Computed values

With MACE-MPA-0 (machine-learned potential), we obtain for intermetallic HfTiMoCo (F-43m, No. 216) (remark: without LO-TO splitting) a maximum zone-center phonon frequency (no LO-TO splitting) of 208 1/cm.
With HSE06, we obtain for a Ga-on-Sn substitution in barium metastannate (Imma, No. 74) (1 in 6) (remark: doubtful) a total spin moment per cell of 0.000 μ_B and a highest spin magnetic moment among all atomic sites of 0.113 μ_B.
With HSE06, we obtain for the (001) surface of LaRuSn (C2/m) (5.0 Å film) (remark: doubtful) a CBM depth below vacuum of 2.63 eV.
Calculations on a Sn-on-Bi substitution in intermetallic BaCuBi (P6_3/mmc, No. 194) (1 in 8) with optB88-vdW yield a calculated electronic gap between occupied and empty levels of 0.000 eV.
With HSE12, we obtain for L12 CoPt3 a density of electronic states g(E) within roughly 0.4 eV on either side of the Fermi level of 0.477 states/eV per atom, a spin polarization near EF of -5.46 % and a highest spin magnetic moment among all atomic sites of 2.550 μ_B. Experimentally, CoPt3 (Pm-3m) has an ordered moment of 1.64 μB (Cu3Au type, for Co, atomically ordered).
With r2SCAN, we obtain for Cr substituting for Mn in MnPdO4 (P-1) (1 in 6) an a-axis length of 4.368 angstrom, a b-axis length of 5.422 angstrom, a c-axis lattice parameter of 5.426 angstrom, an average bond length at the dopant site (6 nearest neighbors) of 1.898 angstrom and a change in cell volume per atom of 0.223 %.
Calculations on a Nb-on-Ta substitution (site 1 of 2) in tantalum tungsten molybdenum phosphide (TaWMoP3) (P-6m2, No. 187) (1 in 6) with rev-vdW-DF2 yield a density of electronic states g(E) within roughly 0.4 eV on either side of the Fermi level of 0.435 states/eV per atom.
Calculations on a (010)-oriented surface of IrPTe (Pca2_1, No. 29) (18.2 Å film) with PBEsol yield a surface energy γ of 0.99 J/m².
With OFR2, we obtain for tetragonal strontium titanium trioxide (I4/mcm, No. 140) a calculated maximum bandgap in the neighbourhood of the Fermi energy of 1.989 eV and a calculated electronic gap between occupied and empty levels of 1.989 eV. Experimentally, SrTiO3 (I4/mcm) has a band gap of 3.22 eV (perovskite, single crystal, 8 K, photoluminescence).
With HSE06, we obtain for a neutral Ir-on-Hf antisite defect (next to 8 Zn) in intermetallic Hf4IrZn3 (Pmmm, No. 47) (32-atom cell) a density of electronic states g(E) within roughly 0.4 eV on either side of the Fermi level of 0.465 states/eV per atom.
With r2SCAN+D3(BJ)-ATM, we obtain for the neutral Hf vacancy in hafnium tantalum nitride (HfTa5N6) (P-3m1, No. 164) (48-atom cell, from the pure elements) a formation energy E_f of 2.16 eV.
Calculations on a nanosheet of titanium cobalt selenide (TiCo2Se3) (P2_1/m, No. 11) (2 layers) with r2SCAN yield a WF of 5.04 eV.
With PBEsol, we obtain for intermetallic Fe5Ir (P4/mmm, No. 123) an E_f of 0.01 eV per atom.
With r2SCAN+D3(BJ), we obtain for a (010)-oriented surface of Al2AsSb (Pmc2_1, No. 26) (21.7 Å film) an ionization energy of 5.03 eV.
With HSE06, we obtain for Ba3SrMg2S4Br4 (Amm2, No. 38) a mean Sr–neighbor distance (14 nearest neighbors) of 3.545 angstrom.
With r2SCAN, we obtain for a (100)-oriented surface of Ti3Zr2C2N3 (C2/m, No. 12) (13.5 Å film) a surface energy γ of 3.70 J/m².
With r2SCAN, we obtain for a (001)-oriented surface of La4GeSb (P2_1/m, No. 11) (8.6 Å film) a density of electronic states g(E) within roughly 0.2 eV on either side of the Fermi level of 1.391 states/eV per atom.
With rVV10, we obtain for a sheet of ZrS2 (R-3m) (5 layers) a CBM depth below vacuum of 5.56 eV.
With r2SCAN+SOC, we obtain for Y3RhPd2InSn2 (Amm2, No. 38) (remark: doubtful: it includes the strain energy of another functional's geometry) an E_f of -0.97 eV per atom.
With PBEsol+DMFT, we obtain for a (10-11) film of Fe3AlGe (about 8 Å thick (on the ordered crystal's own axes), with Ga for the outermost Al) a maximum dynamically screened moment of a d shell in the paramagnetic state of 2.017 μ_B and an instantaneous d-shell moment (maximum over sites) of 2.428 μ_B.
Calculations on a neutral Al-on-Y antisite (next to 6 B, 12 Ni and 2 Y) in YNi3AlB (P6/mmm) (36-atom cell, from the pure elements) with BEEF-vdW (remark: doubtful: it includes the strain energy of another functional's geometry) yield a formation energy E_f of 1.27 eV.
With rMS-RPBEl, we obtain for a (100)-oriented surface of ytterbium iron germanide (YbFe4Ge2) (P4_2/mnm, No. 136) (3.5 Å film) (remark: doubtful: it includes the strain energy of another functional's geometry) a surface energy γ of 1.53 J/m².
With MS-PBEl, we obtain for the neutral As vacancy (site 4 of 4) in Al3As2Sb (Pm, No. 6) (48-atom cell, from the pure elements) (remark: doubtful: it includes the strain energy of another functional's geometry) a formation energy E_f of 4.10 eV.
With PBEsol, we obtain for a (10-10)-oriented surface of intermetallic SrAu4CuGa2 (R-3m, No. 166) (5.1 Å film) a WF of 3.78 eV.